Calculated properties

Formula & Symmetry & System & Theory & Result & expt. \\
\hline
LiAu & I41/amd & - & r2SCAN & calculated energy band gap 0.00 eV & - \\
barium ruthenium hydride (BaRu2H7) & Cmmm, no. 65 & - & r2SCAN & ΔHf -0.17 eV per atom & - \\
CaAgCd intermetallic & Pnma, no. 62 & - & PBEsol & ρ 6.17 g/cm3; DOS at the Fermi level 0.47 per eV per atom & - \\
hafnium zirconium nitride (HfZr2N3) & I4/mmm, no. 139 & - & PBEsol & ρph(300 K) along the most conductive axis 11.88 μΩ-cm; ratio of the resistivity along the least conductive direction to that along the most conductive 1.50; resistivity of a square wire of width 8 nm at room temperature 20.0 μΩ-cm & - \\
zinc blende beryllium polonide & F-43m, no. 216 & - & r2SCAN & ρ 7.16 g/cm3; ΔE vs. competing phases -115 meV per atom; energy of cohesion 3.11 eV per atom & density 7.3 g/cm³ (sphalerite) \\
antimony monoiodide (SbI) & C2/m, no. 12 & - & an independent-particle absorption spectrum (r2SCAN, shifted to HSE06's gap) & absorption onset (α = 1 μm⁻¹) 1.34 eV; independent-particle electronic dielectric constant 10.10; calculated absorption onset relative to the band gap 0.03 eV & - \\
Nd3TaO7 & Cmc21 & - & r2SCAN & ρ 7.54 g/cm3; ΔE vs. competing phases -35 meV per atom & - \\
InSn4 intermetallic & Cmmm, no. 65 & - & PBEsol & V/N 26.6 Å3/atom & - \\
potassium silver chloride (K4AgCl5) & I4, no. 79 & - & r2SCAN+rVV10 & lowest optical phonon frequency at Γ 47 cm^-1; max. Gamma-point phonon frequency (incl. LO/TO splitting) 229 cm^-1; average polar-mode frequency ⟨ω⟩ 105 cm^-1 & - \\
YSi2B2 & I4/mmm, no. 139 & - & r2SCAN & net spin moment 0.00 μB/atom & - \\
Ga2Al4O9 & P-3c1 & temperature: 300, bands: hse06, carriers: holes, doping: 19 & strained cells' stresses (r2SCAN) & longitudinal (P-wave) modulus fed into AMSET 437 GPa & - \\
KBr3 & Pbca & - & r2SCAN+rVV10 & ΔHf -1.03 eV per atom & - \\
In2ICl & R-3m, no. 166 & - & r2SCAN+rVV10 & net spin moment 0.00 μB/atom & - \\
strontium bromide (SrBr2) & Pca2_1, no. 29 & - & r2SCAN & V/N 34.3 Å3/atom & SrBr2 (P4/n): volume 32.22 Å³/atom (diffraction) \\
indium niobium oxide (InNbO3) & R-3, no. 148 & - & r2SCAN & largest principal effective mass of holes 1.54 mₑ; valence-band DOS effective mass 0.65 mₑ; energy separation between the highest and second-highest valence bands at the VBM k-point 3.00 eV; minimum VB1–VB2 splitting over states near the VBM 2.92 eV; mean valence-band hole mass parallel to the layers 0.43 mₑ & - \\
AlSeCl & Pnma, no. 62 & - & HSE06 & calculated energy band gap 4.61 eV & - \\